{"compound": "4H-Ag", "space_group": "P6_3/mmc", "system": "(11-20) slab, 7.2 Å thick film", "lab value": "Ag (Fm-3m): mean surface energy = 1.1 J/m² (solid-vapour, at the melting point)", "method": "PET-MAD-S 1.6 (machine-learned potential)", "specific surface energy [J/m^2]": 1.10}
{"compound": "PbMn2Br6", "system": "I substituting for Br (next to 3 Mn) in a sheet, 1 in 18", "method": "DFT (PBEsol)", "ionisation energy [eV]": 5.86}
{"compound": "FeTeO3F", "space_group": "P2_1/c", "system": "(001) slab, 18.5 Å thick film", "method": "PBEsol+DMFT", "remark": "not the ground state", "highest long-lived on-site d-electron moment in the paramagnetic (PM) phase [μB]": 4.746, "max. d-shell μ_inst [μB]": 4.769}
{"compound": "NaPd3Ge2", "space_group": "Imma", "method": "HSE03", "electronic density of states near the Fermi level (within about 0.4 eV) [states/eV per atom]": 0.195}
{"compound": "V6IrGa intermetallic", "space_group": "Pm-3", "system": "point defect Li_Ga, 1 of 4 replaced", "method": "DFT (r2SCAN)", "substitution energy [eV]": 2.59}
{"compound": "PdAl5 intermetallic", "space_group": "I4/mcm", "method": "HISS", "electronic density of states near the Fermi level (within about 0.4 eV) [states/eV per atom]": 0.204}
{"compound": "Ca2La3Sn3 intermetallic", "space_group": "P6_3/mcm", "system": "point defect V_Ca (q = 0), 32 atoms per supercell", "method": "HISS", "electronic density of states near the Fermi level (within about 0.4 eV) [states/eV per atom]": 0.324}
{"compound": "Y3CuZn2 intermetallic", "space_group": "P4/mmm", "method": "PET-OMAD-S (machine-learned potential)", "K_0 [GPa]": 63}
{"compound": "tetragonal rutile SnO2", "lab value": "band gap = 3.6 eV (tetragonal)", "method": "HSEsol", "calculated smallest valence-to-conduction band gap at the same k-point [eV]": 2.827}
{"compound": "Bi2O2Se", "space_group": "C2/c", "lab value": "Bi2O2Se (I4/mmm): volume = 18.49 Å³/atom (diffraction)", "method": "DFT (PBEsol)", "volume per atom [Å³/atom]": 19.3}
{"compound": "Pt2CuZn", "space_group": "R-3m", "method": "DFT (PBEsol)", "volume per atom [Å³/atom]": 13.8}
{"compound": "Na2PtS2 (sodium platinum sulfide)", "space_group": "Cmc2_1", "system": "point defect Cl_S (7-fold site), 1 of 12 replaced", "method": "DFT (PBEsol)", "net spin magnetic moment per cell [μB]": 0.995, "highest spin moment of any atom [μB]": 0.190}
{"compound": "Cr3Si-type V3Ge", "method": "DFT (r2SCAN)", "electronic density of states near the Fermi level (within about 0.4 eV) [states/eV per atom]": 1.199}
{"compound": "Sc2InN3 (scandium indium nitride)", "space_group": "Pmmn", "system": "(001) slab, 9.6 Å thick film", "method": "DFT (r2SCAN)", "electron affinity [eV]": 4.52}
{"compound": "TiSnPt2Se8 (titanium tin platinum selenide)", "space_group": "C2/m", "system": "point defect Sn_i (q = 0), 24 atoms per supercell", "method": "HSE12s", "electronic density of states near the Fermi level (within about 0.4 eV) [states/eV per atom]": 0.216}
{"compound": "MgIrAgIn intermetallic", "space_group": "F-43m", "system": "point defect V_Ir (q = 0), relative to the pure elements, supercell of 32 atoms", "method": "hybrid DFT (HSE06)", "remark": "doubtful: it includes the strain energy of another functional's geometry", "defect formation enthalpy ΔH_f [eV]": 0.20}
{"compound": "Sr3Au9Ag2 intermetallic", "space_group": "C2/m", "system": "point defect Zn_Au (8-fold site), 1 of 18 replaced", "method": "hybrid DFT (HSE06)", "electronic density of states near the Fermi level (within about 0.4 eV) [states/eV per atom]": 0.250}
{"compound": "RuGeSi", "space_group": "P4/nmm", "method": "r2SCAN+SOC", "calculated bandgap [eV]": 0.00}
{"compound": "CuHg2BS4", "space_group": "I-4", "method": "r2SCAN+rVV10", "volume per atom [Å³/atom]": 19.0}
{"compound": "Ti4CP2N", "space_group": "P-3m1", "system": "(11-20) slab, 7.8 Å thick film", "method": "DFT-LDA", "electronic density of states near the Fermi level (within about 0.2 eV) [states/eV per atom]": 0.472}
{"compound": "Sr2CuO2ClBr", "space_group": "I4mm", "method": "PBEsol+DMFT", "highest long-lived on-site d-electron moment in the paramagnetic (PM) phase [μB]": 0.811, "max. d-shell μ_inst [μB]": 0.922}
{"compound": "YbBr2 (ytterbium bromide)", "space_group": "Pnnm", "system": "(001) slab, 10.6 Å thick film", "method": "r2SCAN+D4", "remark": "4f levels left out", "calculated bandgap [eV]": 4.83}
{"compound": "HgMnO3 (mercury manganese oxide)", "space_group": "R-3", "system": "point defect H_i (q = 0), 30 atoms per supercell", "method": "DSH", "calculated widest band gap in the vicinity of the Fermi level [eV]": 2.364, "calculated HOMO-LUMO gap [eV]": 2.364, "net spin magnetic moment per cell [μB]": 1, "highest spin moment of any atom [μB]": 3.842}
{"compound": "AgZnGa intermetallic", "space_group": "I4mm", "system": "point defect Al_Zn, 1 of 9 replaced", "method": "r2SCAN+SOC", "electronic density of states near the Fermi level (within about 0.4 eV) [states/eV per atom]": 0.236}
{"compound": "ZrS (zirconium sulfide)", "space_group": "P4/nmm", "system": "point defect Mg_Zr, with 12.5% magnesium", "method": "hybrid DFT (HSE06)", "electronic density of states near the Fermi level (within about 0.4 eV) [states/eV per atom]": 0.404}
{"compound": "Mg5ZnGa2", "space_group": "P63/mmc", "system": "Au substituting for Mg (4-fold site), 1 in 30", "method": "DFT (PBEsol)", "electronic density of states near the Fermi level (within about 0.4 eV) [states/eV per atom]": 0.291}
{"compound": "CsTiTe2 (cesium titanium telluride)", "space_group": "C2/c", "system": "(001) slab, 8.8 Å thick film", "method": "hybrid DFT (HSE06)", "highest spin moment of any atom [μB]": 0.994}
{"compound": "LiFeW2O8", "space_group": "C2/c", "system": "Ti substituting for Fe, 1 in 4", "method": "PBEsol+DMFT", "remark": "not the ground state", "highest long-lived on-site d-electron moment in the paramagnetic (PM) phase [μB]": 4.706, "max. d-shell μ_inst [μB]": 4.737}
{"compound": "AgBC4N4", "space_group": "P-43m", "system": "point defect Pt_B, 1 of 4 replaced", "method": "MS0", "net spin magnetic moment per cell [μB]": 1, "highest spin moment of any atom [μB]": 0.150}
{"compound": "Pt4S5Te3", "space_group": "Pm", "system": "sheet, 2 layers", "method": "rVV10", "remark": "doubtful", "WF [eV]": 4.70}
{"compound": "Mn2NiO8 (manganese nickel oxide)", "system": "point defect Tc_Mn in a sheet, 1 of 6 replaced", "method": "DFT (PBEsol)", "substitution energy [eV]": -0.83}
{"compound": "CsAuF6 (cesium gold fluoride)", "space_group": "R-3m", "method": "vdW-DF3-opt1", "calculated smallest valence-to-conduction band gap at the same k-point [eV]": 2.617}